Simulation summary

GGA-PBE predicts that scandium niobium hydride (ScNbH2) (Pmmm, #47) has an a of 3.069 angstrom, a b of 3.089 angstrom, a c lattice constant of 4.916 angstrom, a density ρ of 4.984 g/cm³ and an avg. NN distance r_NN of 1.949 angstrom.

HSE06@PBE predicts that stannic sulfide (SnS2) (I-42d, #122) ((100) plane strained biaxially by -3%) has a computed E_g of 2.5 eV. When unstrained SnS2 (P-3m1) is measured, the band gap is 2.2 eV (298 K, direct).

GGA-PBEsol predicts that rubidium gallium vanadium fluoride (Rb4GaVF12) (P-3m1, #164) (under uniaxial strain of +3% in the [0001] direction) has a total energy per atom referenced to zero strain of 0.506 meV atom⁻¹ and a uniaxial stress (tension positive) of 0.329 GPa.

GGA-PBEsol predicts that cesium copper oxide (CsCuO2) (Cmcm, #63) (+1.5% (001) biaxial strain, out-of-plane dimension fixed) (remark: doubtful) has a static dielectric constant of 8.

DFT-LDA gives PbSi5C6 (P3m1, #156) (-3.6% (0001) biaxial strain, out-of-plane dimension fixed) a total energy per atom referenced to zero strain of 53.34 meV atom⁻¹ and an avg. in-plane stress (+ = tension) of -22.89 GPa.

GGA-PBE predicts that Ti4Co5Pt (P4/mmm) (+3% biaxial strain in the (001) plane) has a V/N of 14 Å3/atom.

optB88-vdW gives InGaAl2O6 (R3) a m_e* of 0.30 m_e.

r²SCAN predicts that L12 Ni3Fe has a B_0 of 212 GPa.

DFT-LDA gives InGaS2 (P-6m2) a computed minimum vertical band gap of 0.936 eV.

GGA-PBEsol gives Pt2BC2 (I4/mmm) a V/N of 10 Å3/atom.

rSCAN gives BaSrNbTiO6 (P4mm) a density of states N(E) averaged over approximately E_F ± 0.2 eV of 0.201 states/eV per atom.

optB88-vdW gives hafnium titanium tantalum nitride (HfTiTaN3) (P-3m1, #164) (0% unlike-species pairs, P-3m1 ordering) a density of states N(E) averaged over approximately E_F ± 0.4 eV of 0.381 states/eV per atom.

GGA-PBEsol predicts that wurtzite zinc monoxide has a V/N of 12 Å3/atom. Experiment gives it a volume of 11.90 Å³/atom (298 K, diffraction).

r2SCAN+rVV10 predicts that TiSi2C3 (P3m1, #156) has a density ρ of 3.650 g/cm³, an avg. NN distance r_NN of 1.828 angstrom, an a of 2.856 angstrom, a c lattice constant of 9.025 angstrom and a first-shell ⟨d⟩ at the Ti site of 2.118 angstrom.

MACE-MPA-0 (machine-learned potential) gives the Na-Y-Bi compound NaYBi (I4/mmm, #139) (-4.5% (001) biaxial strain, out-of-plane dimension fixed) a total energy per atom referenced to zero strain of 42.81 meV atom⁻¹ and an avg. in-plane stress (+ = tension) of -5.972 GPa.

PET-OMat-S (machine-learned potential) predicts that niobium manganese silicide (Nb5Mn5Si6) (P31m, #157) has a minimum optical phonon frequency ω_min at the Γ point (imaginary modes negative) of 92.77 cm-1.